Calculated properties

| Formula | Symmetry | System | Theory | Remark | Result | lab value |
|---|---|---|---|---|---|---|
| RhTi3 | Pm-3m | - | DFT (PBEsol) | - | lowest zone-center optical phonon frequency (negative if imaginary) 59.62 cm-1 | - |
| TiCrN2 | P4/mmm | - | DFT (r2SCAN) | doubtful: the cell and its end members may not have kept one structure | mixing enthalpy with respect to Fm3̄m TiN and Fm3̄m CrN -33.48 meV/atom | - |
| BiPO₄ | Cmcm | - | DFT (r2SCAN) | - | cell volume per atom 13.4 A^3/atom | BiPO4 (P21/m): volume 13.44 Å³/atom (diffraction) |
| Pb2S3 | C2/m | - | DFT (LDA) | without LO-TO splitting | ω_max(Γ) 407 cm-1 | - |
| CaF2-type CoSi₂ | - | - | hybrid DFT (HSE06) | - | formation enthalpy -0.32 eV/atom | formation enthalpy -102.9 kJ/mol |
| In₂Al₂AsBi₃ | P3m1 | in the In₂Al₂AsSb₃ lattice | optB88-vdW | - | calculated bandgap energy 0.00 eV | - |
| Al₃MoHf₂ | R3̄m | - | DFT (PBEsol) | - | D(E) averaged from about 0.2 eV below to about 0.2 eV above E_F 0.678 states/eV per atom; G_Hill 90.46 GPa; modulus of elasticity (Hill average) 224.5 GPa; C11 251.6 GPa; C12 83.63 GPa; C13 90.19 GPa | - |
| In₂Sb₂S₃Te₃ | R3̄m | - | rVV10 | - | lowest zone-center optical phonon frequency (negative if imaginary) -66.02 cm-1 | - |
| AgBa₂RbBr₆ | R3 | - | DD-RSH-CAM | - | calculated E_g^dir 6.491 eV | - |
| CuV₅ | Cmmm | - | DFT (PBEsol) | - | cell volume per atom 12.7 A^3/atom | - |
| Zn4InGaO7 | P63/mmc | +1.2% biaxial strain in the (0001) plane | DFT (PBEsol) | - | lowest zone-center optical phonon frequency (negative if imaginary) 25.69 cm-1 | - |
| K₂FrF₃ | P3̄m1 | uniaxial [0001] strain of +2.4%, laterally clamped | hybrid DFT (HSE06) | without LO-TO splitting | ω_max(Γ) 259 cm-1 | - |
| PtSrO₃ | Cmcm | - | DFT (r2SCAN) | - | electron effective mass 1.31 m₀ | - |
| Ta2V | I4/mmm | - | DFT (PBEsol) | - | cell volume per atom 16.1 A^3/atom | - |
| Sn₃AuSr | I4mm | - | DFT (PBEsol) | - | lowest zone-center optical phonon frequency (negative if imaginary) 35.74 cm-1; phonon resistivity ρ_ph perpendicular to c at T = 300 K 23.01 μΩ cm; phonon-limited resistivity along the c axis at 300 K 116.4 μΩ cm; EPC constant λ 0.618; 300 K electron mean free path 6.989 nm | - |
| Ta₂Nb₂AsBi₃ | Pmm2 | - | DFT (r2SCAN) | without LO-TO splitting | ω_max(Γ) 229 cm-1 | - |
| ZnSnF6 | R-3 | +1.5% biaxial strain in the (0001) plane | vdW-DF-cx | - | calculated bandgap energy 3.88 eV | - |
| Fe2Al | P-3m1 | - | HSEsol | - | calculated bandgap energy 0.00 eV | - |
| CsPN₂ | Fd3̄m | - | PET-MAD-S 1.6 (machine-learned potential) | - | lowest zone-center optical phonon frequency (negative if imaginary) 160.9 cm-1 | - |
| AuPO₄ | I4̄ | - | DFT (PBEsol) | doubtful: two programs disagree under PBEsol | electron effective mass 3.84 m₀ | - |
| CuCd2GaS4 | I-4 | - | hybrid DFT (HSE06) | - | formation enthalpy -0.75 eV/atom | - |
| V₂B₃ | Cmcm | - | r2SCAN+rVV10 | - | cell volume per atom 8.2 A^3/atom | volume 8.41 Å³/atom (diffraction) |
| VInO₄ | I4₁/a | - | DFT (PBEsol) | - | static dielectric constant 21.9 | - |
| Al₂CuPt₃ | P4/mmm | in the Rh₃CuAl₂ lattice | vdW-DF3-opt1 | - | D(E) averaged from about 0.2 eV below to about 0.2 eV above E_F 0.373 states/eV per atom | - |
| SrCO3 | R3m | - | DFT (PBEsol) | - | electron effective mass 0.82 m₀ | - |
| PdCoB₂ | Amm2 | - | rMS-RPBEl | - | cell volume per atom 9.0 A^3/atom | - |
| Cu2CdGeSSe3 | Cm | - | DFT (r2SCAN) | - | electron effective mass 0.06 m₀ | - |
| SnSi₂ | I4̄m2 | - | hybrid DFT (HSE06) | - | calculated bandgap energy 0.83 eV | - |
| SnCdPb₂Te₄ | R3m | +1% axial strain in the [0001] direction | DFT (r2SCAN) | - | energy relative to the unstrained structure 0.409 meV/atom; uniaxial normal stress (compression negative) 0.423 GPa | - |
| Sn₃Ni₄Cu₂Sb₃ | R32 | - | DFT (r2SCAN) | - | cell volume per atom 17.5 A^3/atom | - |
| Mn₂Cd₃SeTe₄ | I4̄m2 | - | DFT (PBEsol) | not the ground state | C44 17.88 GPa; maximum atom-resolved spin moment 4.354 μ_B; polycrystalline Poisson's ratio ν (Hill average) 0.367; longitudinal wave velocity of the polycrystalline aggregate 3.348 km/s; transverse wave speed c_T in a polycrystalline solid 1.534 km/s; θ_D from elastic constants 163.4 K | - |
| ScInO₃ | R3c | - | GW (G0W0@r2SCAN) | - | calculated E_g^dir 4.498 eV | - |